Computed values

According to DFT-HSE06, HgZnSSe (P3m1) has a calculated max. energy gap near EF of 0.914 eV and a calculated E_LUMO − E_HOMO of 0.914 eV.
At the DFT-r2SCAN level, chalcopyrite ZnGeP₂ (I4̄2d) shows a calculated max. energy gap near EF of 1.441 eV and a calculated E_LUMO − E_HOMO of 1.441 eV. In the lab, it shows a band gap of 2.0 eV (single crystal, absorption edge and electroreflectance).
According to DFT (LDA), Ga2Al2PAs3 (R3m) has a calculated max. energy gap near EF of 1.139 eV and a calculated E_LUMO − E_HOMO of 1.139 eV.
According to LAK, N_O (5-fold site) in Na₃SbO₄ (P2/c) (doped with 6.25% nitrogen) has a calculated max. energy gap near EF of 1.746 eV and a calculated E_LUMO − E_HOMO of 1.746 eV.